Computed values

Compound; Symmetry; System; Theory; Remark; Energy of formation [eV/atom]; experiment
full-Heusler Fe2TiGe; Fm-3m; -; RPA@r²SCAN; -; -0.42; -
AgAu2InBi2; P-4m2; -; PET-OMat-S (machine-learned potential); -; -0.04; -
PtCo2Ti; P4/mmm, tetragonal; -; PET-OMat-S (machine-learned potential); -; -0.52; -
Cu2CaBaAsSb; Pmm2, orthorhombic; superlattice period 2 + 2; PET-OMat-S (machine-learned potential); -; -0.67; -
BaSrLa2N2O2; R3m; 1 + 1 superlattice; r²SCAN; -; -2.22; -
osmium dinitride; Pnnm, orthorhombic; -; GGA-PBEsol; -; 0.33; -
ZnAuPt2; P4/mmm, tetragonal; -; HSE; -; -0.34; -
PdNiCo2Hf4; Pmm2, orthorhombic; superlattice period 1 + 1; GGA-PBEsol; -; -0.51; -
GaAlAg2Pd4; Pmmm, orthorhombic; superlattice period 1 + 1; GGA-PBEsol; -; -0.54; -
Ni6WCr; P4/mmm, tetragonal; superlattice period 1 + 1; GGA-PBEsol; -; 0.04; -
SrAsH; R3m, rhombohedral; -; SCAN+rVV10; -; -0.85; -
Rh2HfAsP; P-3m1, trigonal; superlattice period 2 + 2; r²SCAN; -; -0.88; -
Co2PtNi3; P3m1; -; GGA-PBEsol; -; 0.06; -
Pd3In; Pm-3m; -; RPA@r²SCAN; -; -0.50; Pd3In (I4/mmm): formation enthalpy = -212.6 kJ/mol, or -0.5509 eV/atom (powder, 320 K, liquid-tin solution calorimetry)
CdMg3Ba4; Im-3m, cubic; -; PBEsol+D3(BJ); doubtful: it includes the strain energy of another functional's geometry; -0.07; -
GeSeS; P-4m2; 2 + 2 superlattice; r²SCAN; doubtful: it includes the strain energy of another functional's geometry; -0.31; -
Ir3Ge2; P-3m1, trigonal; -; HSE; doubtful: it includes the strain energy of another functional's geometry; -0.33; -
Co6Al5Ge; Cmmm; -; AM05; doubtful: it includes the strain energy of another functional's geometry; -0.57; -
Nb2SeS; Pmm2; 2 + 2 superlattice; r²SCAN; -; -0.86; -
VCrPt2; P4/mmm; 3 + 3 superlattice; MACE-MPA-0 (machine-learned potential); -; -0.36; -
LaCuAuGa2; I-4m2; -; r²SCAN; -; -0.60; -
Co3Pt; P4/mmm; -; r²SCAN; -; -0.05; -
ZrNbC; P3m1; 1 + 1 superlattice; rSCAN; -; -0.65; -
In4SeS; R-3m; 2 + 2 superlattice; BEEF-vdW; doubtful: it includes the strain energy of another functional's geometry; -0.31; -